DFT results

1. Au3Ag2 in P4/mmm: PBEsol ρ 15.84 g/cm³, average distance from each atom to its closest neighbor 2.807 Å, a-axis lattice constant 3.348 Å, c lattice constant 15.09 Å, first-shell ⟨d⟩ at the Au site 2.984 Å
2. NaErS2 in #166: LDA ρ 5.079 g/cm³, average distance from each atom to its closest neighbor 2.711 Å, a-axis lattice constant 3.869 Å, c lattice constant 19.25 Å, mean distance d_avg of the 6 nearest atoms from the Er site 2.671 Å [measured: a = 3.939, c = 19.98 Å (diffraction)]